Computed values

[r²SCAN] Al4Cu (space group #129): modulus of rigidity (G) = 52 GPa, Young modulus = 133 GPa
[GGA-PBEsol] Al3W4B4 (space group #71): modulus of rigidity (G) = 154 GPa, Young modulus = 384 GPa
[r²SCAN+rVV10] La3YSb4Te4 (space group Cm): modulus of rigidity (G) = 35 GPa, Young modulus = 87 GPa
[r²SCAN] CrTiO3 (space group R3c): modulus of rigidity (G) = 99.8 GPa, Young modulus = 261 GPa
[r²SCAN+U] Ti3O4 (space group #62): modulus of rigidity (G) = 140 GPa, Young modulus = 338 GPa
[r²SCAN] BaBC7 (space group #38): modulus of rigidity (G) = 75 GPa, Young modulus = 188 GPa
[r²SCAN] LuAg4 (space group I4/m): modulus of rigidity (G) = 34 GPa, Young modulus = 91 GPa
[r²SCAN] YMg3Hf12C4N12 (space group Im-3m): modulus of rigidity (G) = 192 GPa, Young modulus = 457 GPa
[r²SCAN] MgCa5Sr4Te10 (space group #166): modulus of rigidity (G) = 24 GPa, Young modulus = 59 GPa
[r²SCAN] Cu3Ge2Sb (space group #194): modulus of rigidity (G) = 31 GPa, Young modulus = 83 GPa
[r²SCAN+U] RhAu2FeO4 (space group #10): modulus of rigidity (G) = 48 GPa, Young modulus = 131 GPa
[r²SCAN] CuNb3 (space group #129): modulus of rigidity (G) = 36 GPa, Young modulus = 101 GPa
[r²SCAN] Ru3O8 (space group Pmma): modulus of rigidity (G) = 99 GPa, Young modulus = 253 GPa
[r²SCAN+D4] CdSiTe3 (space group #162): modulus of rigidity (G) = 8.7 GPa, Young modulus = 23.3 GPa
[r²SCAN] VTa2N5 (space group #63): modulus of rigidity (G) = 87 GPa, Young modulus = 231 GPa
[r²SCAN] CuPtNiFe (space group #47): modulus of rigidity (G) = 84 GPa, Young modulus = 221 GPa
[r²SCAN] VTiO3 (space group #161): modulus of rigidity (G) = 87 GPa, Young modulus = 231 GPa
[r²SCAN+rVV10] GaHg2AgTe4 (space group #31): modulus of rigidity (G) = 15 GPa, Young modulus = 40 GPa
[r²SCAN] Be2Hf2LuGe2 (space group #71): modulus of rigidity (G) = 94 GPa, Young modulus = 226 GPa
[r²SCAN+rVV10] mercury(II) selenide (space group #62): modulus of rigidity (G) = 10 GPa, Young modulus = 26 GPa [lab value: HgSe (F-43m): shear modulus 14.8 GPa (isotropic average of measured elastic constants)]
[r²SCAN] OsAs2P2 (space group #14): modulus of rigidity (G) = 106 GPa, Young modulus = 259 GPa
[GGA-PBEsol] Rh2W (space group #63): modulus of rigidity (G) = 156 GPa, Young modulus = 402 GPa
[r²SCAN] SnBi2Sb2 (space group P-3m1): modulus of rigidity (G) = 14 GPa, Young modulus = 36 GPa
[r²SCAN+rVV10] K3Cu3SeS2 (space group Cmcm): modulus of rigidity (G) = 30 GPa, Young modulus = 73 GPa